Calculated properties

In3Al5As8 (P3m1) | PET-MAD-S 1.6 (machine-learned potential) | mean atomic volume 24.9 Å3/atom
molybdenum mononitride (P63/mmc) | PET-OMat-S (machine-learned potential) | mean atomic volume 10.1 Å3/atom; vs observed: MoN (P63mc): volume = 10.01 Å³/atom (diffraction)